Simulation summary

AlN [Fm-3m], +1% biaxial strain in the (001) plane
functional: HSE06
calculated direct band gap: 7.079 eV
lab value: AlN (F-43m): smallest direct gap 5.93 eV (film, spectroscopic ellipsometry)

CsAg2CeCl6 [R3]
functional: PBEsol
magnetization M: 0.10 μB/atom

ScGaAl [Pmma]
functional: HISS
D(E) averaged from about 0.2 eV below to about 0.2 eV above EF: 0.298 states/eV per atom

HfTaIn4 [P4/mmm]
functional: HSE03
atomic volume: 22.4 Å^3/atom

ilmenite cadmium metastannate [R-3], +2.4% biaxial (10-10) strain at constant perpendicular cell length
functional: LDA
strain-induced change in total energy: 14.01 meV per atom
average in-plane normal stress (+ tensile, − compressive): 6.997 GPa

NiAuAl2 [P3m1]
functional: HSE06
K0: 119 GPa

BaSrTa2N2O4 [I4mm]
functional: r²SCAN
average ε∞: 5.291
polarization-averaged long-wavelength refractive index: 2.300

BaSrAg4Ge2Si2 [Amm2], +4.5% biaxial (001) strain at constant perpendicular cell length
functional: PBEsol
remark: without LO-TO splitting
ω_max(Γ): 273 cm⁻¹

SbFeO3 [Pm]
functional: AM05
remark: not the ground state
magnetization M: 1.00 μB/atom

Hg2GeSiAs4 [I-4]
functional: PBEsol
remark: without LO-TO splitting
ω_max(Γ): 361 cm⁻¹

Mg3PCl3 [Pm]
functional: HSE06
softest optical mode frequency at q = 0 (negative if unstable): 65.30 cm⁻¹

Sb2SSeTe [P21/m]
functional: r²SCAN+D3(BJ)
harmonic average of the effective mass of holes over crystal directions: 0.161 m_0

HfTaB4 [Pmmm], on the lattice of HfZrB4
functional: r²SCAN
D(E) averaged from about 0.2 eV below to about 0.2 eV above EF: 0.249 states/eV per atom
polarization-averaged intraband plasma energy: 6.488 eV
directionally averaged resistivity–mean free path product: 9.929 10⁻¹⁶ Ω m²

TiSn3S8 [R-3m]
functional: PET-MAD-S 1.6 (machine-learned potential)
softest optical mode frequency at q = 0 (negative if unstable): 58.80 cm⁻¹

NbZr5C6 [P-3m1]
functional: PBEsol
D(E) averaged from about 0.4 eV below to about 0.4 eV above EF: 0.227 states/eV per atom
modulus of rigidity (Hill average): 180.1 GPa
E_Hill: 435.5 GPa
elastic stiffness coefficient c11: 482.9 GPa
elastic stiffness coefficient c12: 125.1 GPa
elastic stiffness coefficient c13: 140.9 GPa

Sc3Cu4Si2 [P-62m]
functional: PET-MAD-S 1.6 (machine-learned potential)
softest optical mode frequency at q = 0 (negative if unstable): 122.0 cm⁻¹

Hg2Zn4S5Se [R3m], +2% biaxial strain parallel to (0001)
functional: Stillinger-Weber (force field)
softest optical mode frequency at q = 0 (negative if unstable): 32.95 cm⁻¹

MgMoN2 [P63mc]
functional: PET-OMat-S (machine-learned potential)
formation energy from the elements: -0.63 eV per atom

RuCu8 [I4/mmm], under an applied pressure of 9 GPa
functional: PBEsol
calculated energy band gap: 0.00 eV

Ga4P2AsSb [P3m1], -2% [1-100] uniaxial strain
functional: r²SCAN
atomic volume: 22.6 Å^3/atom

iron(II) pyrophosphate [C2/m]
functional: HSE06
max. atomic spin moment ms: 3.723 Bohr magnetons

Mg2CoZn2Cu [C2/m]
functional: r²SCAN
calculated density: 5.806 g/cm3
mean nearest-neighbour (NN) spacing: 2.575 Å
lattice parameter a: 8.522 Å
unit-cell parameter b: 4.958 Å
c lattice constant: 5.078 Å
β (conventional cell): 126.4 degrees

SiH3I [Pmn21], under an applied pressure of 4.5 GPa
functional: rVV10
calculated energy band gap: 2.11 eV

zinc-blende CdTe [F-43m], +1% biaxial strain in the (110) plane
functional: DD-RSH-CAM
calculated direct band gap: 1.621 eV
lab value: unstrained CdTe (F-43m): band gap 1.49 eV (300 K)

OsAgO4 [I-4]
functional: PBEsol
elastic stiffness coefficient c44: 2.47 GPa
max. atomic spin moment ms: 0.249 Bohr magnetons

VMoSiGe3 [Cm]
functional: PET-OMat-S (machine-learned potential)
atomic volume: 14.6 Å^3/atom

Ti2Pt2PbSi [R3m], using the Ti2Pt2GeSi cell parameters
functional: HSE06
calculated direct band gap: 1.695 eV

Sn2Si3Ge5 [R3m]
functional: PBEsol
modulus of rigidity (Hill average): 39.68 GPa
E_Hill: 98.90 GPa
elastic stiffness coefficient c11: 118.8 GPa
elastic stiffness coefficient c12: 40.50 GPa
elastic stiffness coefficient c13: 32.04 GPa
elastic stiffness coefficient c33: 138.2 GPa

CdSnS2 [P4/mmm]
functional: vdW-DF-cx
D(E) averaged from about 0.2 eV below to about 0.2 eV above EF: 0.185 states/eV per atom
⟨vF⟩: 6.713 10⁵ m/s

CaMg3Te4 [Pm-3m]
functional: B1WC
calculated energy band gap: 1.02 eV

IrCu [R-3m]
functional: PBEsol
atomic volume: 12.9 Å^3/atom

CsZnInBr2Cl4 [C2]
functional: HSE06
atomic volume: 34.0 Å^3/atom